First-principles data

compound  space group  case  measured  functional  remark  result
ordered ReS1.25Se0.75  P3m1, no. 156  -  -  HSE06+D3(BJ)  -  bulk modulus 45 GPa
Bi4Hf3Y4Zr  C2/m, no. 12  -  -  r²SCAN  -  lowest optical-branch frequency at the BZ center (negative for an imaginary mode) -30.12 cm^-1
Al2GaN4Sc  P3m1, no. 156  under uniaxial strain of +1% in the [0001] direction  -  r²SCAN0  -  theoretical band gap 5.0 eV
AsBiLa4PSb  P2/m, no. 10  -  -  GGA-PBEsol  -  near-Fermi-level density of states (DOS, window half-width ≈ 0.2 eV) 0.175 states/eV per atom; G_H 34.73 GPa; Hill Young's modulus E_H 88.20 GPa; Poisson's ratio from the Hill-averaged bulk and shear moduli 0.270; polycrystalline longitudinal elastic wave velocity v_l 4.057 km s⁻¹; polycrystalline shear wave velocity 2.278 km s⁻¹
GaNbRhRu  F-43m, no. 216  -  -  r²SCAN  -  heat of formation -0.5 eV/atom
AlCuPt2  I4/mmm, no. 139  -  -  HSE  without LO-TO splitting  top zone-centre optical mode 275 cm^-1
Ge5SSe3Te  I4mm, no. 107  -  -  GGA-PBEsol  without LO-TO splitting  top zone-centre optical mode 253 cm^-1
GaInSe3TeZn  P1, no. 1  -  -  GGA-PBEsol  -  average electron effective mass 0.12 mₑ
monoclinic Ga2S3  Cc, no. 9  external pressure of 8 GPa  Ga2S3 (Cc) at ambient pressure: volume 21.34 Å³/atom (294 K, diffraction)  r²SCAN+D3(BJ)-ATM  -  average volume per atom 19 A^3/atom
MgZnSn  P63mc  -  -  GGA-PBEsol  -  C33 91.03 GPa; C44 24.60 GPa; unscreened plasma energy averaged over polarisation directions 4.895 eV; in-plane Drude plasma frequency 5.115 eV; ħω_p,c 4.423 eV; direction-averaged ρλ 17.30 10⁻¹⁶ Ω m²
AlHfRh4Zn2  P4/mmm, no. 123  -  -  GGA-PBEsol  -  near-Fermi-level density of states (DOS, window half-width ≈ 0.2 eV) 0.215 states/eV per atom; G_H 91.37 GPa; Hill Young's modulus E_H 238.8 GPa; C11 329.2 GPa; C12 118.2 GPa; C13 166.1 GPa
ZnHg2Te3  I-4m2  -  -  PET-MAD-S 1.6 (machine-learned potential)  without LO-TO splitting  top zone-centre optical mode 172 cm^-1
Cs6B2S5O  Pm  -  -  r²SCAN  -  heat of formation -1.4 eV/atom
AgPtScZn  F-43m, no. 216  -  -  PET-OMat-S (machine-learned potential)  -  lowest optical-branch frequency at the BZ center (negative for an imaginary mode) 77.70 cm^-1
In2P5Sc3  C2/m, no. 12  -  -  r²SCAN  -  heat of formation -1.0 eV/atom
trigonal LiNbO3  -  -  band gap 4.2 eV (trigonal, single crystal)  GGA-PBEsol  -  theoretical band gap 3.5 eV